DFT results

Compound, Space group, System, Theory, Remark, Result, experiment
SnWO5, Pmc21, -, PBE, doubtful, hole mass (harmonic mean over directions) 4.059 m_e, -
ZnTe, F-43m, "+2.4% biaxial strain in the (001) plane, other dimensions held", Stillinger-Weber (force field), without LO-TO splitting, highest zone-center phonon 269 cm-1, "unstrained ZnTe (zinc blende, F-43m): highest zone-centre phonon = 177 cm⁻¹ (single crystal, 300 K, off-resonance Raman)"
rhombohedral ordered PbS0.5Se0.5, "R-3m, No. 166", -, rev-vdW-DF2, -, volume 27.9 Å³/atom, -
monoclinic ordered BiI0.5Br0.5, "Cm, No. 8", "+3% shear, axes [100] and [010]", PET-MAD-S 1.6+D3(BJ) (machine-learned potential), -, energy relative to the unstrained cell 1.222 meV/atom; shear stress 0.343 GPa, -
In5P4Sb, R3m, -3% biaxial strain in the (0001) plane, GFN1-xTB (tight binding), -, "energy relative to the unstrained cell 16.26 meV/atom; mean in-plane stress, positive in tension -3.176 GPa", -
orthorhombic niobium tungsten molybdenum selenide NbW2MoSe8, "Imm2, No. 44", +2.25% (010) biaxial strain, GFN1-xTB (tight binding), -, volume 19.4 Å³/atom, -
trigonal ordered Hf0.5Ti0.5S2, "P-3m1, No. 164", -, r2SCAN+rVV10, without LO-TO splitting, highest zone-center phonon 366 cm-1, -
monoclinic GeO6SiZr, "P2, No. 3", with the lattice vectors of TiGeSiO6, HSE06, -, calculated smallest direct gap 6.636 eV, -